First-principles data

crystal; symmetry; experimental value; theory; result
CuI; Pa-3; CuI (F-43m): volume 27.74 Å³/atom (diffraction); r²SCAN+rVV10; volume 24.6 Å³ per atom
CsSbTeSe; Pm; -; r²SCAN+rVV10; calculated band gap 0.65 eV
Li2CoTcO4; Cm; -; r²SCAN+U; magnetic moment 0.00 μB per atom
CdTa2O6; P21/c; -; DFT-PBE; formation energy -2.45 eV per atom